Computed values

Task: estimate the PBEsol result for ilmenite KSbO<sub>3</sub>.
Answer: mean electronic relative permittivity 3.232, long-wavelength refractive index (mean over directions) 1.798 and birefringence (extraordinary less ordinary index) -0.189

Task: estimate the PBEsol result for La2Cl3Br3 (space group Pm).
Answer: mean electronic relative permittivity 4.300

Q: What does PBEsol give for GaScAl<sub>2</sub>N<sub>4</sub> (space group Cm, #8)?
A: The mean electronic relative permittivity is 7.196 and the long-wavelength refractive index (mean over directions) is 2.683.

Q: What does PBEsol give for Cd4Se3S (space group P-43m) (remark: doubtful)?
A: The mean electronic relative permittivity is 8.903 and the long-wavelength refractive index (mean over directions) is 2.984.
When CdSe0.75S0.25 (alloy, P63mc) is measured, the refractive index is 2.38 (film, transmission).

Q: What does PBEsol give for Sn<sub>2</sub>CdZnO<sub>6</sub> (space group R3, #146) (remark: doubtful)?
A: The mean electronic relative permittivity is 4.931 and the long-wavelength refractive index (mean over directions) is 2.220.

Task: estimate the PBEsol result for NaPO<sub>2</sub> (space group Imm2, #44).
Answer: mean electronic relative permittivity 3.123 and long-wavelength refractive index (mean over directions) 1.767

Task: estimate the PBE+D3(BJ) result for HfPI (space group P3m1, #156).
Answer: mean electronic relative permittivity 11.28 and long-wavelength refractive index (mean over directions) 3.358

Q: What does r2SCAN+D3(BJ)-ATM give for ZrPI (space group P3m1, #156)?
A: The mean electronic relative permittivity is 9.782 and the long-wavelength refractive index (mean over directions) is 3.128.

Task: estimate the PBEsol result for K2PdBr3Cl (space group Amm2) (remark: doubtful).
Answer: mean electronic relative permittivity 3.127 and long-wavelength refractive index (mean over directions) 1.768

Task: estimate the r²SCAN result for Al<sub>2</sub>Ga<sub>3</sub>InP<sub>6</sub> (space group C2, #5).
Answer: mean electronic relative permittivity 8.725 and long-wavelength refractive index (mean over directions) 2.954

Task: estimate the PBEsol result for alpha-quartz SiO<sub>2</sub> (space group P3<sub>2</sub>21, #154).
Answer: mean electronic relative permittivity 2.481, long-wavelength refractive index (mean over directions) 1.575 and birefringence (extraordinary less ordinary index) 0.009
Experimentally, it has an electronic permittivity of 2.4 (α-quartz), a refractive index of 1.553 (quartz, at 589.3 nm, 293 K) and a size of the birefringence of 0.009 (quartz, approximate value).

Task: estimate the PBEsol result for GaScY<sub>2</sub>N<sub>4</sub> (space group Cm, #8) (remark: doubtful).
Answer: mean electronic relative permittivity 9.600 and long-wavelength refractive index (mean over directions) 3.098

Q: What does PBEsol give for ilmenite-type TiMgO<sub>3</sub>?
A: The mean electronic relative permittivity is 4.743, the long-wavelength refractive index (mean over directions) is 2.178 and the birefringence (extraordinary less ordinary index) is -0.301.
As measured, it has a refractive index of 2.19 (geikielite (hexagonal), mean index).

Task: estimate the PBE result for PbSi<sub>2</sub>N<sub>4</sub> (space group Cc, #9) (remark: doubtful).
Answer: mean electronic relative permittivity 7.192

Task: estimate the PBE result for HfK<sub>2</sub>Cl<sub>6</sub> (space group Fm-3m, #225).
Answer: mean electronic relative permittivity 2.760, long-wavelength refractive index (mean over directions) 1.661 and birefringence (extraordinary less ordinary index) 0.000

Q: What does r2SCAN+D3(BJ)-ATM give for SnMg<sub>2</sub>SiN<sub>4</sub> (space group P2<sub>1</sub>, #4)?
A: The mean electronic relative permittivity is 4.774 and the long-wavelength refractive index (mean over directions) is 2.185.